Crystal & Symmetry & Case & Method & Remark & Highest phonon wavenumber at q = 0 (without LO–TO splitting) [cm-1] & experiment \\
\hline
TiSi & Cmmm & +2.25% biaxial strain in the (001) plane, other dimensions held & GGA-PBEsol & without LO-TO splitting & 342 & - \\
ClHNa$_2$ & R$\bar{3}$m, rhombohedral & - & DFT-LDA & without LO-TO splitting & 680 & - \\
N$_5$Ti$_2$V$_2$Zr & Immm, orthorhombic & - & SevenNet-l3i5 (machine-learned potential) & without LO-TO splitting & 583 & - \\
zinc blende indium monoarsenide & F$\bar{4}$3m, cubic & +2% biaxial strain in the (001) plane & GGA-PBE & without LO-TO splitting & 197 & unstrained InAs (F-43m): highest zone-centre phonon 221.8 cm⁻¹ (polycrystal, 295 K, micro-Raman) \\